tetragonal CaFeCO$_{2}$ (P4/mmm, No. 123), keeping the SrFeCO$_{2}$ lattice; PBE; magnetic moment per atom 0.4 μB per atom
triclinic K$_{2}$Na$_{2}$Mn$_{3}$O$_{6}$ (P$\bar{1}$, No. 2); r2SCAN; magnetic moment per atom 0.0 μB per atom
tetragonal Ta$_{2}$MnFe (P4/mmm, No. 123); WC; magnetic moment per atom 0.2 μB per atom
monoclinic WVO$_{4}$ (P2$_{1}$/c, No. 14); HSEsol; magnetic moment per atom 0.5 μB per atom
MnCoF4 (Cmmm), +0.8% uniaxial strain along [100]; PBEsol; magnetic moment per atom 0.3 μB per atom
hexagonal V$_{2}$SbTe$_{2}$ (P6$_{3}$/mmc, No. 194); LDA; magnetic moment per atom 0.5 μB per atom
cubic WCo$_{2}$Al (Fm$\bar{3}$m, No. 225), alternating spin-up and spin-down (110) planes; SCAN; magnetic moment per atom 0.0 μB per atom
chromic chloride, two-dimensional crystal, keeping the CrBr$_{3}$ lattice; RPBE; magnetic moment per atom 0.8 μB per atom
CsK2NiF5 (P4/mbm); PBE+U; magnetic moment per atom 0.2 μB per atom
ordered MnSe$_{0.5}$Te$_{0.5}$, two-dimensional crystal; RPBE; magnetic moment per atom 0.7 μB per atom
monoclinic BaCoInF$_{7}$ (C2/c, No. 15); r2SCAN; magnetic moment per atom 0.0 μB per atom
NiNbO2F2 (C2/c); PBE+U; magnetic moment per atom 0.2 μB per atom
hexagonal dimanganese phosphide (P$\bar{6}$2m, No. 189), ferromagnetic order; revTPSS; magnetic moment per atom 1.2 μB per atom
tetragonal Fe$_{3}$Co$_{2}$Pt (P4/mmm, No. 123); LDA; magnetic moment per atom 2.0 μB per atom
orthorhombic Gd$_{2}$Rh$_{5}$C$_{4}$ (Fmmm, No. 69); PBE+U; magnetic moment per atom 1.4 μB per atom
trigonal VSnSe$_{2}$S$_{2}$ (P3m1, No. 156); r2SCAN+rVV10; magnetic moment per atom 0.2 μB per atom
orthorhombic SnMoO$_{4}$ (Cmmm, No. 65), (001) in-plane biaxial strain of +1%; PBE; magnetic moment per atom 0.3 μB per atom
trigonal CrNiTe$_{2}$ (P$\bar{3}$m1, No. 164); PBE; magnetic moment per atom 0.7 μB per atom
orthorhombic Ba$_{2}$CrAlO$_{5}$ (Imma, No. 74); r2SCAN; magnetic moment per atom 0.0 μB per atom
Na4FeNi3O8 (C2/m); r2SCAN; magnetic moment per atom 0.5 μB per atom
PdMnBO4 (Pnma); PBE+U; magnetic moment per atom 0.6 μB per atom
orthorhombic HfVSe$_{4}$ (Cmmm, No. 65); PBEsol; magnetic moment per atom 0.2 μB per atom
hexagonal CrNiAs (P$\bar{6}$2m, No. 189), (0001) in-plane biaxial strain of -1.2%; PBEsol; magnetic moment per atom 0.9 μB per atom; vs measured: CrNiAs (P-62m): net moment = 0.37 μB/atom (at 4.2 K, from magnetisation, by an Arrott plot, on a polycrystal)
hexagonal cobalt monoaluminide (P6$_{3}$/mmc, No. 194); PBEsol; magnetic moment per atom 0.3 μB per atom
AgFeHf2F11 (C2/m); r2SCAN; magnetic moment per atom 0.3 μB per atom
orthorhombic VMoNiGa$_{2}$ (Cmce, No. 64); PBE; magnetic moment per atom 0.0 μB per atom
monoclinic Na$_{2}$Mn$_{3}$O$_{4}$ (C2/c, No. 15); r2SCAN; magnetic moment per atom 0.0 μB per atom
orthorhombic RhCo$_{11}$ (Pmm2, No. 25); SCAN; magnetic moment per atom 1.7 μB per atom
tetragonal Fe$_{6}$GaSn (P4/mmm, No. 123); PBEsol; magnetic moment per atom 1.7 μB per atom
monoclinic GdAsO$_{3}$ (P2$_{1}$/c, No. 14); PBE+U; magnetic moment per atom 1.4 μB per atom
rhombohedral Fe$_{3}$Co$_{3}$Si$_{2}$ (R3m, No. 160), (0001) in-plane biaxial strain of -4.5%; PBEsol; magnetic moment per atom 1.3 μB per atom; vs measured: unstrained Fe1.5Co1.5Si (alloy, Fm-3m): saturation moment per atom = 1.405 μB (1.8 K, SQUID magnetometry)
monoclinic CrTi$_{2}$HfN$_{4}$ (P2/m, No. 10), (001) in-plane biaxial strain of +1.6%, no out-of-plane cell relaxation; LDA; magnetic moment per atom 0.1 μB per atom